DFT results

Within HSE06+D3, SiGeSb$_2$Se$_6$ (No. 146) is found to have a theoretical band gap of 1.0 eV.
Within HISS, HfZr$_2$VN$_4$ (No. 8) (-1.5% uniaxial strain parallel to [100]) is found to have a theoretical band gap of 0.0 eV.
Hf$_2$Co$_3$Si$_4$ (No. 164) was studied in PBEsol, where its theoretical band gap equals 0.0 eV.
Pd7Cd (Fm-3m) was studied in WC, where its theoretical band gap equals 0.0 eV.
Within SCAN, Cd$_3$SbI$_3$ (No. 221) is found to have a theoretical band gap of 0.0 eV.
Within PBEsol, Sn$_4$C$_2$TeSe (No. 187) (under an applied pressure of 9 GPa) is found to have a theoretical band gap of 0.0 eV.
LaCu2Ga2 (P4/nmm) was studied in vdW-DF2, where its theoretical band gap equals 0.0 eV.
HfTa (No. 221) (under biaxial strain of -2.25% in the (001) plane, other dimensions fixed) was studied in LDA (VWN), where its theoretical band gap equals 0.0 eV.
NaLiNb$_2$Te$_4$ (No. 164) (fixed NaLiNb$_2$Se$_4$ cell) was studied in DD-r2SCANH, where its theoretical band gap equals 0.9 eV.
Within r2SCAN, Ge2H4O2SSe (Pc) is found to have a theoretical band gap of 2.5 eV.
In the lab, V3Pb (A15, Pm-3n) shows a band gap of 0 eV (a metal, no gap). Within HSE06, V$_3$Pb (No. 63) is found to have a theoretical band gap of 0.0 eV.
Within HSE06, MgCd3Zn2Se6 (P3m1) is found to have a theoretical band gap of 1.8 eV.
Within OFR2, CaLiGa$_3$ (No. 119) (fixed CaZnGa$_3$ cell) is found to have a theoretical band gap of 0.0 eV.
In$_3$AlP$_2$Sb$_2$ (No. 38) (+2% uniaxial strain parallel to [100]) was studied in SCAN (remark: doubtful: the gap is so narrow that the bands may be crossed or inverted), where its theoretical band gap equals 0.1 eV.
AgAu$_5$In$_4$Sb$_4$ (No. 2) (biaxially strained by +1.5% in the (100) plane) was studied in mBEEF, where its theoretical band gap equals 0.0 eV.
Zr4MoCo (I422) (on the lattice of Zr4FeCo) was studied in WC, where its theoretical band gap equals 0.0 eV.
C$_8$H$_6$Se$_2$ (No. 14) was studied in HSE06+D3(BJ), where its theoretical band gap equals 3.2 eV.
Within HSE12, MnCo2Ni (I-4m2) is found to have a theoretical band gap of 0.0 eV.
Within HSE06, USn2 (Cmmm) is found to have a theoretical band gap of 0.0 eV.
Experiment gives GeO2 (amorphous) an optical gap of 5.63 eV. Within r2SCAN+rVV10, GeO2 (I4/m) is found to have a theoretical band gap of 3.7 eV.
In$_5$AsSb$_4$ (No. 160) (biaxially strained by +3% in the (0001) plane) was studied in r2SCAN+rVV10 (remark: doubtful: the gap is so narrow that the bands may be crossed or inverted), where its theoretical band gap equals 0.1 eV.
Within HSE06, Ga$_5$AlAs$_4$Sb$_2$ (No. 156) (biaxially strained by -2.4% in the (0001) plane) is found to have a theoretical band gap of 0.5 eV.
MgPb$_3$S$_2$Se$_2$ (No. 166) was studied in HSE06, where its theoretical band gap equals 0.6 eV.
Within r2SCAN, Ta$_6$CrMo$_5$ (No. 71) (under biaxial strain of +3% in the (010) plane, other dimensions fixed) is found to have a theoretical band gap of 0.0 eV.
carbon disulfide (No. 62) was studied in LDA, where its theoretical band gap equals 2.7 eV.
Experiment gives RhPdO2 (R-3m) a band gap of 0 eV (metallic, no gap). RhPdO2 (R-3m) was studied in SOGGA, where its theoretical band gap equals 0.0 eV.
Pb4CdS3Se2 (R3m) (+1.5% biaxial strain in the (11-20) plane) was studied in AM05, where its theoretical band gap equals 0.6 eV.
Within B1WC, lithium orthoniobate (No. 121) is found to have a theoretical band gap of 6.8 eV.
Within HSE06+D3(BJ), C$_{14}$N$_2$H$_6$SeS (No. 1) is found to have a theoretical band gap of 2.2 eV.
Cd$_5$BeS$_3$Te$_3$ (No. 8) (under biaxial strain of -3.6% in the (001) plane, other dimensions fixed) was studied in r2SCANh, where its theoretical band gap equals 1.9 eV.
Within r2SCAN, CuCNSe (P63mc) (on the lattice of CuCNS) is found to have a theoretical band gap of 1.8 eV.
Within revM06, In$_4$Al$_2$NAs$_5$ (No. 156) (under an applied pressure of 4.5 GPa) is found to have a theoretical band gap of 1.4 eV.